Computed values

tetragonal ScFe<sub>2</sub> (space group I4/mmm, tetragonal) / r²SCAN / formation energy per atom: 0.02 eV/atom
cubic ScCo<sub>2</sub>In (space group Fm-3m, cubic) / r²SCAN / total magnetic moment per atom: 0.00 μ_B/atom
tetragonal CsNaI<sub>2</sub> (space group P4/nmm, tetragonal) / HSE / calculated smallest direct gap: 4.53 eV / mass per unit volume: 3.45 g/cm^3 / energy relative to the most stable decomposition products: 41 meV atom⁻¹
tetragonal Cu<sub>2</sub>HgSiS<sub>4</sub> (space group I-4, tetragonal) / r2SCAN+rVV10 / volume per atom: 19.1 A^3/atom
tetragonal KOsNBr<sub>4</sub> (space group P4/nmm, tetragonal) / GGA-PBE / total magnetic moment per atom: 0.00 μ_B/atom
trigonal SrPbFe<sub>4</sub>O<sub>8</sub> (space group P31m, trigonal) / r²SCAN / mass per unit volume: 5.21 g/cm^3 / energy relative to the most stable decomposition products: 21 meV atom⁻¹ / energy of cohesion: 5.12 eV/atom
ThI₂Br₂ (space group P4bm) / r2SCAN+rVV10 / volume per atom: 35.6 A^3/atom
orthorhombic NaYCu<sub>2</sub>O<sub>4</sub> (space group Cmmm, orthorhombic) / r2SCAN+rVV10 / largest local moment: 0.48 μB / volume magnetization μ<sub>0M</sub>: 0.00 T / ferromagnetic stabilization energy relative to the lowest competing magnetic order: -47 meV per magnetic atom
orthorhombic Gd<sub>3</sub>B<sub>2</sub>N<sub>4</sub> (space group Immm, orthorhombic) / r²SCAN / mass per unit volume: 8.19 g/cm^3 / energy relative to the most stable decomposition products: 4 meV atom⁻¹ / energy of cohesion: 6.40 eV/atom / DOS at E<sub>F</sub>: 0.11 per eV per atom
triclinic PCl<sub>3</sub> (space group P-1, triclinic) / r2SCAN+D4 / volume per atom: 28.2 A^3/atom
trigonal Ag<sub>2</sub>MgTe<sub>2</sub> (space group P-3m1, trigonal) / r²SCAN / total magnetic moment per atom: 0.00 μ_B/atom
tetragonal LiPmO<sub>2</sub> (space group P4/mmm, tetragonal) / r²SCAN / mass per unit volume: 6.41 g/cm^3
CeAu₄In₂ (space group I4/mmm) / GGA-PBE / volume per atom: 21.5 A^3/atom
Cs2TiVCl6 (space group P-3m1) / r2SCAN+U+rVV10 / formation energy per atom: -2.03 eV/atom
tetragonal scheelite BiVO<sub>4</sub> (space group I4<sub>1</sub>/a, tetragonal) / r²SCAN / optical dielectric constant calculated with r2SCAN: 6.46
monoclinic NiAlCrO<sub>4</sub> (space group P2<sub>1</sub>, monoclinic) / r2SCAN+U / total magnetic moment per atom: 0.14 μ_B/atom
tetragonal PbS<sub>2</sub> (space group I4/mcm, tetragonal) / r2SCAN+rVV10 / formation energy per atom: -0.42 eV/atom
monoclinic Na<sub>3</sub>Ca<sub>2</sub>WO<sub>6</sub> (space group C2/m, monoclinic) / r2SCAN+U / total magnetic moment per atom: 0.00 μ_B/atom
Ca12Mg2Cu5 (space group Imm2) / r²SCAN / formation energy per atom: -0.02 eV/atom
LT-Mg<sub>2</sub>NiH<sub>4</sub> / r2SCAN+rVV10 / volume per atom: 9.4 A^3/atom; vs experiment: Mg2NiH4 (C2/m): volume 9.81 Å³/atom (diffraction)
orthorhombic MgSO<sub>4</sub> (space group Cmcm, orthorhombic) / r2SCAN+rVV10 / volume per atom: 10.8 A^3/atom; vs experiment: volume 10.96 Å³/atom (4 K, diffraction)
Ba2Al2O5 (space group C2/m) / r²SCAN / mass per unit volume: 4.63 g/cm^3 / energy of cohesion: 5.91 eV/atom
LiFe6Ge6 (space group P6/mmm) / r²SCAN / formation energy per atom: -0.10 eV/atom
triclinic Bi<sub>2</sub>Sb<sub>2</sub>TeS<sub>5</sub> (space group P-1, triclinic) / r2SCAN+D4 / volume per atom: 27.4 A^3/atom